First-principles data

| Formula | Symmetry | Case | experiment | Functional | Remark | Result |
|---|---|---|---|---|---|---|
| Cs2NiCl5 | P4/mmm | - | - | rMS-RPBEl | - | maximum site-projected spin moment 0.709 μ_B |
| Sr2FeWO6 | Fm-3m | spins alternating (001) planes | Sr2FeWO6 (P21/c): ordered moment = 3.86 μB (for Fe, 10 K, neutron powder diffraction) | HSE06 | - | maximum site-projected spin moment 3.968 μ_B |
| FeRbO6I | P312 | at 5 gigapascals | - | revPBE0 | - | maximum site-projected spin moment 1.914 μ_B |
| C10H14FeN4O12 | P-1 | at 8 gigapascals | - | B1WC | - | maximum site-projected spin moment 3.698 μ_B |
| ordered Fe3Al2.5Ga1.5 | Pm | - | - | HSE06 | - | maximum site-projected spin moment 3.013 μ_B |
| Fe2Na2OSe2 | I4/mmm | ↑↑ spin arrangement | Fe2Na2OSe2 (I4/mmm): ordered moment = 3 μB (powder, for Fe, 57Fe Mössbauer hyperfine field extrapolated to 0 K) | HSE06 | - | maximum site-projected spin moment 3.570 μ_B |
| PdCoSrO6 | P-31m | - | - | WC | - | maximum site-projected spin moment 1.165 μ_B |
| VLiCs2I6 | P-3m1 | +1% axial strain in the [0001] direction | - | HSE06 | - | maximum site-projected spin moment 1.990 μ_B |
| U2RuGa8 | P4/mmm | +1.6% uniaxial strain along [001] | - | HSE06 | not the ground state; doubtful | maximum site-projected spin moment 2.367 μ_B; strain energy 2.190 meV per atom; longitudinal stress in uniaxial tension (+) or compression (−) 2.365 GPa |
| C4H12Br4FeP | F-43m | at 0.5 gigapascals | - | r2SCAN | - | maximum site-projected spin moment 3.830 μ_B |
| alpha-oxygen (O) | - | under uniaxial strain of +2% in the [010] direction, other dimensions fixed | - | PBEsol+SOC | - | maximum site-projected spin moment 0.806 μ_B; magnitude of the largest atomic orbital magnetic moment 0.001 μ_B |
| RbLi2CrO4 | I-42m | spins alternating (101) planes | - | vdW-DF-cx | - | maximum site-projected spin moment 0.849 μ_B |
| TlMnF3 | Pm-3m | - | ordered moment = 4.9 μB (for Mn, neutron powder diffraction) | HSE06 | - | maximum site-projected spin moment 4.619 μ_B |
| MgMn4Se2Te3 | I-4m2 | spins ferromagnetic | - | B1WC | - | maximum site-projected spin moment 4.499 μ_B |
| NiO (nickel oxide) | R-3m | - | ordered moment = 2 μB (rhombohedral, for Ni, neutron diffraction) | PBEsol+SOC | - | maximum site-projected spin moment 1.261 μ_B; magnitude of the largest atomic orbital magnetic moment 0.121 μ_B |
| CaMnO3 (calcium manganite) | Cmcm | - | CaMnO3 (orthorhombic perovskite, Pnma): ordered moment = 2.75 μB (for Mn) | PBEsol | - | maximum site-projected spin moment 2.551 μ_B; MAE per atom (> 0 for easy axis) -0.011 meV per atom; MAE per unit volume (positive for easy-axis anisotropy) -0.108 MJ/m³; local orbital moment on the most magnetic species -0.024 μ_B |
| VNaCs2I6 | P-3m1 | shear strain of +3% between the [1-100] and [0001] directions | - | r2SCAN | - | maximum site-projected spin moment 2.048 μ_B; strain energy 0.125 meV per atom; τ 0.037 GPa |
| CuZrF6 (copper(II) hexafluorozirconate) | P-1 | - | - | PBE0-1/3 | - | maximum site-projected spin moment 0.882 μ_B |
| PbMnWO6 | P312 | spins up-up-down-down | - | HSE06 | - | maximum site-projected spin moment 2.949 μ_B |
| CmCl3 | P63/m | shear strain of +3.6% between the [11-20] and [1-100] directions | - | PBEsol | - | maximum site-projected spin moment 6.670 μ_B; strain energy 1.727 meV per atom; τ 0.635 GPa |
| PuO | R-3m | - | - | HSE06 | doubtful: the cells may be in different spin or electronic states, so their differences needn't come from the stated change | maximum site-projected spin moment 4.410 μ_B |
| MnZrO3 | R3c | - | - | LDA+U | - | maximum site-projected spin moment 4.074 μ_B |
| Pt3VSe6Te2 | P3m1 | - | - | HSE06+D3(BJ) | - | maximum site-projected spin moment 1.961 μ_B |
| Pu2SOBr2 | P-4m2 | - | - | rev-vdW-DF2+U+SOC | - | maximum site-projected spin moment 4.747 μ_B; magnitude of the largest atomic orbital magnetic moment 3.124 μ_B |